{"compound": "Zn2WTi5", "space_group": "I4/mmm, No. 139", "system": "(100) surface plane, 9.0 Å film", "method": "HSE", "calculated electronic band gap [eV]": 0.0}
{"compound": "Zn2Pt9Nb", "space_group": "P4/mmm, No. 123", "method": "r²SCAN", "density of states within about 0.4 eV of the Fermi energy [states/eV per atom]": 0.585}
{"compound": "Co5Pt4", "space_group": "I4/mmm", "system": "(100) surface, 7.8 Å film", "method": "HSE", "calculated electronic band gap [eV]": 0.0}
{"compound": "AlIrTa", "space_group": "P-62m, No. 189", "system": "Pt-for-Ir substitution (next to 6 Al, 2 Ir and 3 Ta), 1 in 9", "method": "TPSS", "density of states within about 0.4 eV of the Fermi energy [states/eV per atom]": 0.447}
{"compound": "RhTe6Cl3", "space_group": "R-3c, No. 167", "system": "neutral Cl self-interstitial, 40-atom cell", "method": "r²SCAN+D3(BJ)", "largest displacement magnitude among host-lattice atoms [angstrom]": 1.096}
{"compound": "Ta2WMo3N4", "space_group": "P4mm", "system": "(110) surface, 8.5 Å film", "method": "BEEF-vdW", "density of states within about 0.2 eV of the Fermi energy [states/eV per atom]": 0.434}
{"compound": "CdGa2HfO6", "space_group": "P-3m1", "method": "r²SCAN", "electron effective mass m* [mₑ]": 0.31}
{"compound": "β-SnLi", "method": "PET-MAD-S 1.6 (machine-learned potential)", "mean atomic volume [A^3/atom]": 21, "measured": "SnLi (P2/m): volume 20.53 Å³/atom (diffraction)"}
{"compound": "potassium ditungstate (K2W2O7)", "space_group": "P21/c, No. 14", "method": "DFT-LDA", "mean atomic volume [A^3/atom]": 14, "measured": "volume 14.36 Å³/atom (diffraction)"}
{"compound": "Ga6Ta10N", "space_group": "P-31m, No. 162", "system": "Ge-for-Ga substitution, 1 in 12", "method": "HSE12s", "remark": "doubtful: the average over energy may be far from the value at the Fermi level itself, and can even change the other way", "density of states within about 0.4 eV of the Fermi energy [states/eV per atom]": 0.290}
{"compound": "Al2PAs", "space_group": "Pca21, No. 29", "system": "neutral P monovacancy, 32-atom cell, from the pure elements", "method": "HSE", "formation energy E_f [eV]": 3.3}
{"compound": "Pt3GeBi5", "system": "slab cut parallel to the (10-10) plane, about 11 Å thick (on the ordered crystal's own axes), with Sb for the outermost Bi", "method": "HISS+SOC", "remark": "doubtful: this k-mesh is coarse for a metal", "WF [eV]": 4.8}
{"compound": "Au2BrI", "system": "ultrathin sheet", "method": "MS2", "remark": "doubtful", "electron affinity (EA) [eV]": 2.9}
{"compound": "CoCuK2H6", "space_group": "P-3m1, No. 164", "system": "(11-20) surface plane, 5.6 Å film", "method": "r²SCAN", "surface energy γ [J m-2]": 0.4}
{"compound": "lithium aluminum selenide (LiAlSe2)", "space_group": "I-42d, No. 122", "system": "(110) surface plane, 4.1 Å film", "method": "GGA-PBEsol", "ionization energy [eV]": 6.3}
{"compound": "Al9PdAg5", "space_group": "R3, No. 146", "method": "HSE", "calculated electronic band gap [eV]": 0.0}